Simulation summary

LAK run on tetragonal Na3PS4 in P-42_1c (remark: without LO-TO splitting) finished: maximum zone-center phonon frequency (no LO-TO splitting) = 568 cm^-1; vs measured: highest zone-centre phonon 570 cm⁻¹ (powder, 100 K, Raman)
BLYP run on ceria (CeO2) in Fm-3m (remark: without LO-TO splitting) finished: maximum zone-center phonon frequency (no LO-TO splitting) = 408 cm^-1; vs measured: highest zone-centre phonon 462 cm⁻¹ (cubic fluorite, powder, Raman spectroscopy)
HSEsol run on layered CoLiO2 in R-3m (remark: without LO-TO splitting) finished: maximum zone-center phonon frequency (no LO-TO splitting) = 644 cm^-1; vs measured: highest zone-centre phonon 595 cm⁻¹ (rhombohedral layered, Raman spectroscopy)
r2SCANh run on CoSb3 in Im-3 (remark: without LO-TO splitting) finished: maximum zone-center phonon frequency (no LO-TO splitting) = 276 cm^-1; vs measured: highest zone-centre phonon 275 cm⁻¹ (skutterudite, highest infrared-active F_u mode, far-infrared spectroscopy)
LAK run on rock-salt InTe (remark: without LO-TO splitting) finished: maximum zone-center phonon frequency (no LO-TO splitting) = 58 cm^-1
optB86b-vdW run on Ti2InC in P63/mmc (remark: without LO-TO splitting) finished: maximum zone-center phonon frequency (no LO-TO splitting) = 637 cm^-1
r2SCAN run on rutile MnF2 (remark: without LO-TO splitting) finished: maximum zone-center phonon frequency (no LO-TO splitting) = 476 cm^-1; vs measured: highest zone-centre phonon 480.5 cm⁻¹ (rutile, antiferromagnetic, 5 K, Raman scattering)
HSEsol run on AlN (remark: without LO-TO splitting) finished: maximum zone-center phonon frequency (no LO-TO splitting) = 751 cm^-1; vs measured: AlN (F-43m): highest zone-centre phonon 646 cm⁻¹ (film, infrared spectroscopic ellipsometry)